| compound | symmetry | system | functional | remark | result | measured |
|---|---|---|---|---|---|---|
| RuNbO4 (100) surface | P-421m | 9.6-Å-thick slab | HSE06 | doubtful | CBM depth below vacuum 6.21 eV | - |
| IrIn2 (101) surface | I4/mcm | 8.5-Å-thick slab | HSE03+SOC | doubtful: it includes the strain energy of another functional's geometry | surface energy γ 0.84 J m-2 | - |
| Cu11Sb3 | Pm | - | r2SCAN | - | lattice parameter a 4.866 Å; lattice parameter b 4.212 Å; unit-cell edge length c 9.876 Å | - |
| FrGaSSe | P-1 | - | HSE06 | - | volume 35.1 Å^3/atom | - |
| IrB | P-6m2 | C_B defect, site fraction 1/18 | HSE12 | - | density of states within about 0.4 eV of the Fermi energy 0.231 states/eV per atom | - |
| Au6Cu5In | P2/m | (001) surface, 13.3 Å film | r2SCAN | - | density of states within about 0.2 eV of the Fermi energy 0.265 states/eV per atom | - |
| In2Al2NP3 | P3m1 | (11-20) surface, 5.8 Å film | HSE12s | - | IP 5.91 eV | - |
| BaScAuS3 (010) surface | P21/m | 7.8-Å-thick slab | HISS | - | computed E_gap 3.24 eV | - |
| pyrite-type GeN2 | Pa-3 | - | rev-vdW-DF2 | - | ΔHf 0.11 eV atom⁻¹ | - |
| MnRh5Cu2 | I4/mmm | - | r2SCAN+rVV10 | - | density of states within about 0.4 eV of the Fermi energy 1.068 states/eV per atom; spin polarisation in the vicinity of the Fermi level 29.63 %; largest atomic spin magnetic moment 3.654 μ_B | - |
| CrRh3 (0001) surface | P63/mmc | 8.4-Å-thick slab | PBEsol+SOC | doubtful: it includes the strain energy of another functional's geometry | surface energy γ 2.58 J m-2 | - |
| Sc5Cu5O13 | P1 | - | PBE0 | doubtful | computed largest Eg near the Fermi energy 1.224 eV; computed electronic gap between occupied and empty levels 1.224 eV; largest atomic spin magnetic moment 0.690 μ_B | - |
| Ti5TaAl2C4 | P-3m1 | V_C^0 defect (next to 6 Ti), 48 atoms per supercell | GAM | - | density of states within about 0.4 eV of the Fermi energy 0.397 states/eV per atom | - |
| Sr4RuGaO8 | Cmmm | Na_Sr defect (site 2 of 2), 25% Na doping | LDA | not the ground state; doubtful: the moment doesn't fit the electron count, so bands are partly filled on this k-mesh | total spin moment ms of the cell 1.9 μ_B; largest atomic spin magnetic moment 0.872 μ_B | - |
| CaSnO3 | R-3 | Au_Sn defect, 25% Au doping | PBEsol | doubtful | computed largest Eg near the Fermi energy 0.864 eV | undoped CaSnO3 (R-3): band gap 4.4 eV (powder, optical absorption) |
| Sc3Ru2IrAl3 | P-62m | V_Sc^0 defect, 27-atom supercell, referenced to the pure elements | LDA | doubtful: it includes the strain energy of another functional's geometry | energy of formation 4.06 eV | - |
| Co5Ni2Ga | Amm2 | Cd_Ga defect, site fraction 1/4 | PBEsol | - | density of states within about 0.4 eV of the Fermi energy 1.057 states/eV per atom; spin polarisation in the vicinity of the Fermi level -56.06 %; total spin moment ms of the cell 34.01 μ_B; largest atomic spin magnetic moment 1.694 μ_B | - |
| SrCaMg8Ge6 | I4/mmm | - | PBEsol | - | vL (polycrystal) 5.230 km s⁻¹; transverse elastic wave velocity in the polycrystal 3.111 km s⁻¹; Debye temperature from elastic constants 365.6 K | - |
| LiBC2O4F2 | Cmcm | Cl_O defect (site 1 of 2), site fraction 1/16 | PBEsol | - | total spin moment ms of the cell 1 μ_B; largest atomic spin magnetic moment 0.174 μ_B | - |
| MoRuIr6Co4 | P-1 | - | LDA | - | net magnetic moment μ 0.11 μ_B/atom | - |
| RbO8 | P4/mmm | V_Rb^0 defect, 36-atom supercell, O-rich conditions | HSE06+D3(BJ) | doubtful: it includes the strain energy of another functional's geometry | energy of formation 3.28 eV | - |
| Ag2Pt2AlGa | Pm | - | WC | doubtful: it includes the strain energy of another functional's geometry | energy of mixing ΔE_mix (reference states: Ag4AlGa and Pt4AlGa, both in space group Pmc21) -57.63 meV atom⁻¹ | - |
| NaYTl2Cl6 | R-3 | neutral Y vacancy, 40-atom cell | HSE06 | - | mean radial shift ⟨Δr⟩ of the defect's first neighbours (negative if inward) 0.181 Å; maximum host-atom displacement 1.525 Å | - |
| W2MoTe6 | P-6m2 | Bi substituting for Mo, 1 in 4 | rVV10 | doubtful | substitution energy 3.35 eV | - |
| Yb3Co (100) surface | Pnma | 14.3-Å-thick slab | PBEsol | - | work function Φ 2.90 eV | - |
| HfZrTi2N4 | R-3m | Nb_Hf defect, site fraction 1/4 | PBEsol | - | density of states within about 0.4 eV of the Fermi energy 0.377 states/eV per atom | - |
| CaPb2Br6 | - | V_Pb^0 defect in a sheet, 27 atoms per supercell | N12 | - | IP 6.64 eV | - |
| LaCr2P2 | I4/mmm | (101) surface, 7.1 Å film | PET-OMat-S (machine-learned potential) | - | surface energy γ 1.36 J m-2 | - |
| Sr2OsH6 (110) surface | Fm-3m | 5.3-Å-thick slab | TASK | - | IP 3.39 eV | - |
| PtBiS (001) surface | P213 | 12.6-Å-thick slab | r2SCAN | - | average nearest-neighbour interatomic distance 2.525 Å; slab thickness between the outermost nuclei 11.30 Å; minimum interatomic distance 2.393 Å | - |
| Ga2SSeTe (010) surface | Cm | 9.7-Å-thick slab | HSE06 | - | computed min. direct gap 2.549 eV | - |
| KTlCu2Cl4 | I222 | - | r2SCAN | - | lattice parameter a 7.448 Å; lattice parameter b 7.453 Å; unit-cell edge length c 7.634 Å; crystal density 4.015 g cm⁻³; average nearest-neighbour interatomic distance 2.385 Å; minimum interatomic distance 2.124 Å | - |